Calculated properties

Within PBE, VNbN2 (P-6m2) (on the lattice of HfNbN2) is found to have a density of states within about 0.2 eV of the Fermi level of 0.413 states/eV per atom and a mean Fermi velocity of 2.778 10⁵ m/s.

Within PET-MAD-S 1.6 (machine-learned potential), wurtzite InN (at 4.5 GPa) is found to have a volume of 15.1 Å³ per atom. Experimentally, InN (P63mc) at ambient pressure has a volume of 15.39 Å³/atom (diffraction).